First-principles data

HSE06 gives a (110) slab of calcium telluride (CaTe) (thickness ≈ 9 Å) a calculated smallest direct gap of 2.641 eV. PBE predicts that a (112̄0)-oriented surface of NbSiC₂ [P3m1] (d_slab = 4.8 Å) has a calculated smallest direct gap of 0.368 eV. HSE06@PBE predicts that the (11-20) surface of NaBiTe2 [R-3m] (4.5 Å film) has a calculated smallest direct gap of 2.276 eV. HSE06@PBE predicts that a two-dimensional (2D) nanosheet of ordered Sb₂S₀.₅Se₁.₅Te [Cm] (2 ML) has a calculated smallest direct gap of 0.652 eV. PBE+D3(BJ) gives a two-dimensional (2D) nanosheet of rhombohedral tungsten disulfide (1L) a calculated smallest direct gap of 1.921 eV. When bulk WS2 (3R, R3m) is measured, the smallest direct gap is 2.06 eV (77 K, A exciton transition energy, exciton binding not added). HSE06@PBE predicts that a (110)-oriented surface of rutile-type silica (d_slab = 5.9 Å) has a calculated smallest direct gap of 6.208 eV. When bulk SiO2 (P42/mnm) is measured, the optical gap is 8.75 eV (single crystal, 290 K, optical absorption threshold). HSE06@PBE gives the (0001) surface of InGaO3 [R-3] (19.1 Å film) a calculated smallest direct gap of 3.071 eV. When bulk InGaO3 (β-Ga2O3 type, C2/m) is measured, the band gap is 3.3 eV (approximate). RPBE predicts that CsLaNF [R3m] has a calculated smallest direct gap of 1.799 eV. HSE06@PBE gives CuPt-ordered GaP₀.₅As₀.₅ a calculated smallest direct gap of 1.829 eV. In the lab, GaP0.5As0.5 (alloy, F-43m) shows a smallest direct gap of 2.04 eV (polycrystal, 1e+17 carriers per cm³, 300 K, electroreflectance). LDA predicts that a two-dimensional (2D) nanosheet of lead bromide (PbBr₂) [P6₃mc] (2 ML) has a calculated smallest direct gap of 2.481 eV. Experimentally, bulk PbBr2 (Pnma) has a band gap of 4.23 eV (from exciton spectrum). vdW-DF predicts that a (010)-oriented surface of SnGe₂SeTe₂ [P3m1] (d_slab = 4.2 Å) has a calculated smallest direct gap of 1.016 eV. PBE+D3(BJ) gives a two-dimensional (2D) nanosheet of ordered In₀.₂₅Ga₀.₇₅Se [Cm] (2 ML) a calculated smallest direct gap of 1.322 eV. r²SCAN gives a (112̄0)-oriented surface of RbYS₂ [R3̄m] (d_slab = 8.2 Å) a calculated smallest direct gap of 2.888 eV. PBE predicts that a (100)-oriented surface of ordered In₀.₆Ga₀.₄P₀.₂As₀.₈ [Imm2] (d_slab = 8.4 Å) has a calculated smallest direct gap of 0.873 eV. HSE06@PBE predicts that M'-YTaO4 [P2/c] has a calculated smallest direct gap of 6.371 eV. Experiment gives YTaO4 (C2/c) an optical gap of 5.0 eV (single crystal, absorption edge from Tauc plots of polarized transmittance). r²SCAN predicts that a (110) slab of potassium chloride (KCl) (~8 Å thick, outermost K replaced by Na) (remark: doubtful: the cell isn't fully relaxed) has a calculated smallest direct gap of 4.220 eV. r²SCAN predicts that Li₂SnN₂ [P3̄m1] has a calculated smallest direct gap of 2.783 eV. HSE06@PBE predicts that a (100)-oriented surface of InGa₂PAs₂ [Imm2] (d_slab = 4.1 Å) has a calculated smallest direct gap of 2.514 eV. PW91 predicts that a (112̄0)-oriented surface of LiNbO3-type lithium tantalate (d_slab = 5.1 Å) has a calculated smallest direct gap of 3.788 eV. When bulk LiTaO3 (R3c) is measured, the smallest direct gap is 4.9 eV (298 K). PBE gives a (111)-oriented surface of cuprite-type silver oxide (d_slab = 8.3 Å) a calculated smallest direct gap of 0.523 eV. Measurements on bulk Ag2O (Pn-3m) find a band gap of 1.4 eV (direct, approximate). revPBE predicts that a (110)-oriented surface of indium antimonide-I (d_slab = 9.4 Å) has a calculated smallest direct gap of 0.770 eV. In experiments on bulk InSb (F-43m), the band gap is 0.16 eV. HSE06 gives a (100)-oriented surface of Cd₂ZnS₂Se [Imm2] (d_slab = 4.1 Å) a calculated smallest direct gap of 3.214 eV. rev-vdW-DF2 gives silicon carbide (SiC) [P6̄m2] a calculated smallest direct gap of 1.821 eV. In the lab, SiC (cubic, F-43m) shows a smallest direct gap of 6.0 eV (300 K). revPBE gives monoclinic AlGaO3 [C2/m] a calculated smallest direct gap of 3.246 eV. In experiments on AlGaO3 (alloy, R-3c), the band gap is 6.45 eV (film, XPS energy-loss onset). HSE06@PBE gives PbHfS₃ [Pnma] a calculated smallest direct gap of 2.422 eV. LAK predicts that a two-dimensional (2D) nanosheet of CdTiCl₆ [C2] (1L) has a calculated smallest direct gap of 2.511 eV. HSE06@PBE predicts that rutile germanium dioxide [P4₂/mnm] has a calculated smallest direct gap of 3.702 eV. Experimentally, it has a band gap of 4.68 eV (rutile). r²SCAN gives a (010)-oriented surface of YSc₂N₃ [Immm] (d_slab = 6.9 Å) a calculated smallest direct gap of 0.561 eV. PBE predicts that a (311)-oriented surface of strontiofluorite (strontium fluoride) (d_slab = 10.6 Å) has a calculated smallest direct gap of 5.386 eV. GLLB-SC predicts that a two-dimensional (2D) nanosheet of ordered GaSe₀.₂₅S₀.₇₅ [Cm] (2 ML) has a calculated smallest direct gap of 3.141 eV. r²SCAN gives ordered SnTe₀.₂₅S₀.₇₅Se [P3m1] a calculated smallest direct gap of 1.036 eV. HSE06 predicts that a (0001)-oriented surface of beta-germanium nitride (d_slab = 4.7 Å) has a calculated smallest direct gap of 1.315 eV.